Simulation summary

Formula, Symmetry, System, Method, Remark, Result, measured
hexagonal ordered Hf0.5Zr0.5WSi, P-62m, -, PBEsol, doubtful, density of states within about 0.4 eV of the Fermi energy 0.814 states/eV per atom, -
tetragonal Nb4Pd3P8, P-4m2, -, PBEsol, -, density of states within about 0.4 eV of the Fermi energy 0.421 states/eV per atom, -
trigonal La2YTi3O9, P-3m1, pressure: 6 GPa, vdW-DF, -, density of states within about 0.4 eV of the Fermi energy 0.418 states/eV per atom, -
VMo3S6Se2, Pm, -, PBE+D3(BJ), -, density of states within about 0.4 eV of the Fermi energy 0.259 states/eV per atom, -
hexagonal NaMg14Nb, P-6m2, -, PBEsol, -, density of states within about 0.4 eV of the Fermi energy 0.545 states/eV per atom, -
beta-Fe2PO5, I41/amd, +0.8% uniaxial strain along [001], r2SCAN, -, density of states within about 0.4 eV of the Fermi energy 0.136 states/eV per atom; highest spin magnetic moment among all atomic sites 3.899 μ_B; strain energy per atom 0.293 meV/atom; stress along the uniaxial loading direction (positive for tension) 1.270 GPa, "unstrained Fe2PO5 (Pnma): ordered moment = 4.22 μB (for Fe, the larger of two iron sites, at 12.1 K)"
W2CrS6O3, Cmmm, on the lattice of W2MoS6O3, PBEsol, doubtful, density of states within about 0.4 eV of the Fermi energy 0.672 states/eV per atom, -
tetragonal FeZnTe2, P-4m2, -, WC, doubtful, density of states within about 0.4 eV of the Fermi energy 0.686 states/eV per atom, -
PtPdSi2, P21/m, -, LDA, -, density of states within about 0.4 eV of the Fermi energy 0.246 states/eV per atom, -
monoclinic Ir2CoNi5Si8, Pm, -, vdW-DF-cx, -, density of states within about 0.4 eV of the Fermi energy 0.323 states/eV per atom, -
Fe3Mn6GeSi2, P-3m1, -, LAK, -, density of states within about 0.4 eV of the Fermi energy 0.449 states/eV per atom; near-EF spin polarization 11.90 %; highest spin magnetic moment among all atomic sites 2.949 μ_B, -
trigonal Sn2Ge3Si7, P3m1, -, r2SCAN, -, density of states within about 0.4 eV of the Fermi energy 0.092 states/eV per atom, -
monoclinic ordered TiGe0.5Si1.5, P2/c, -2% (001) biaxial strain, PBEsol, -, density of states within about 0.4 eV of the Fermi energy 0.360 states/eV per atom; strain energy per atom 13.11 meV/atom; mean in-plane normal stress in the tension-positive convention -7.598 GPa, -
W4GaS8, F-43m, +1.5% biaxial strain in the (001) plane, PBEsol, "doubtful: the average over energy may be far from the value at the Fermi level itself, and can even change the other way", density of states within about 0.4 eV of the Fermi energy 0.373 states/eV per atom, -
Y2CoGa8, P4/mmm, -, r²SCAN+rVV10, -, density of states within about 0.4 eV of the Fermi energy 0.320 states/eV per atom, -
orthorhombic TiHf2NbO8, Pmmm, -, r2SCAN, doubtful, density of states within about 0.4 eV of the Fermi energy 0.301 states/eV per atom, -
hexagonal NbW3Se8, P-6m2, +2% (0001) biaxial strain, LAK, -, density of states within about 0.4 eV of the Fermi energy 0.214 states/eV per atom, -
orthorhombic SnReS4, Imma, -, PBEsol, -, density of states within about 0.4 eV of the Fermi energy 0.589 states/eV per atom; highest spin magnetic moment among all atomic sites 0.000 μ_B, -
tetragonal La3Ti2RuO9, P4/mmm, pressure: 16 GPa, PBE, -, density of states within about 0.4 eV of the Fermi energy 0.326 states/eV per atom, -
RuCo5Cu, P-6m2, -, PBE, -, density of states within about 0.4 eV of the Fermi energy 1.072 states/eV per atom; near-EF spin polarization -37.51 %; highest spin magnetic moment among all atomic sites 1.659 μ_B, -
cohenite (triiron carbide), -, -2% strain applied along the [001] axis, RPBE, -, density of states within about 0.4 eV of the Fermi energy 0.820 states/eV per atom; near-EF spin polarization -23.59 %; highest spin magnetic moment among all atomic sites 2.032 μ_B, -
orthorhombic TiCoSi, Pnma, lattice fixed to that of ScCoSi, LDA (VWN), -, density of states within about 0.4 eV of the Fermi energy 0.883 states/eV per atom, -
tetragonal Nb3WCo12, P4/mmm, -, r2SCAN, -, density of states within about 0.4 eV of the Fermi energy 0.821 states/eV per atom, -
rhombohedral Hf2Ta3V2C7, R3m, "(0001)-plane biaxial strain: +2.4%, cell clamped out of plane", PBE, -, density of states within about 0.4 eV of the Fermi energy 0.354 states/eV per atom, -